Q: What does LDA give for Sn2TiBiO6 (#225)?
A: The density of states within about 0.2 eV of the Fermi energy is 0.199 states/eV per atom.

Q: What does WC give for HfSSe (#156) ([0001], [1-100] shear strain component = +1.5%)?
A: The calculated band-gap energy is 0.4 eV.

Q: What does PBEsol give for Sr2WReO6 (#225)?
A: The volume is 12 Å³ per atom.

Task: estimate the mBJ result for PbAl2SnO6 (#121).
Answer: calculated band-gap energy 1.3 eV

Task: estimate the PBE result for Mg3Cd3Zn2S8 (#12).
Answer: a 24.65 Å, b 3.741 Å, length of lattice vector c 6.508 Å, theoretical density 4.431 g/cm³, mean nearest-neighbour (NN) spacing 2.610 Å and conventional unit cell angle β 95.12 deg

Q: What does PET-OMAD-S+D3(BJ) (machine-learned potential) give for antimony selenide (#62) (-2% equibiaxial strain in (100))?
A: The volume is 24 Å³ per atom.
In experiments on unstrained Sb2Se3 (Pnma), the volume is 27.09 Å³/atom (diffraction).

Q: What does PBE+D3(BJ) give for CdI2-type platinum diselenide (uniaxial strain ∥ [1-100]: -2%)?
A: The wavenumber of the lowest-lying optical phonon at the Brillouin zone centre (negative if imaginary) is 156.9 1/cm.

Task: estimate the LAK result for thallium bismuth selenide (#166).
Answer: average electron effective mass 0.18 m_0

Q: What does LDA give for Hg2NF (#160)?
A: The E_f is -0.2 eV/atom.

Q: What does r2SCAN+rVV10 give for TaWMo2Se8 (#8) (uniaxial strain ∥ [001]: +2.25%) (remark: doubtful)?
A: The density of states within about 0.4 eV of the Fermi energy is 0.250 states/eV per atom.

Q: What does PET-OMat-S (machine-learned potential) give for YCoGe5 (#123)?
A: The E_f is -0.2 eV/atom.

Task: estimate the LDA result for CsSrCl3 (Cm) (+1.5% uniaxial strain along [100]).
Answer: calculated minimum direct energy gap 4.875 eV

Task: estimate the MACE-MPA-0 (machine-learned potential) result for Ag6AlAs (#25).
Answer: Voigt–Reuss–Hill shear modulus 19.36 GPa, Young's modulus (Voigt–Reuss–Hill average) 53.84 GPa, ν_H 0.391, longitudinal wave velocity of the polycrystalline aggregate 3.506 km s⁻¹, polycrystalline transverse sound velocity 1.486 km s⁻¹ and elastic-constant Debye temperature T_D 191.8 K

Task: estimate the PBE result for CSi3 (#5).
Answer: average distance from the C site to its 4 nearest neighbors 1.830 Å

Q: What does r2SCAN+rVV10 give for Bi2TiInO6 (#38) (remark: doubtful: it includes the strain energy of another functional's geometry)?
A: The E_f is -1.9 eV/atom.

Task: estimate the PBEsol result for FeNiB (#46) (+3.6% biaxial strain in (001), no Poisson relaxation).
Answer: mean nearest-neighbour (NN) spacing 2.149 Å, distance from iron to the closest atom in its first coordination shell 2.164 Å and longest center-to-vertex distance in the Fe coordination polyhedron 2.804 Å